At the optB88-vdW level, HfZr2Ru4Ge2Si2 (Immm) shows a density of electronic states g(E) within roughly 0.4 eV on either side of the Fermi level of 0.625 states/eV per atom.

According to HSE06+D3, C22F14 (P2_1/c) (-1% biaxial strain in the (010) plane) has a mean atomic volume of 11.2 A^3/atom. Experiment gives unstrained C22F14 (P21/c) a volume of 11.07 Å³/atom (173 K, diffraction).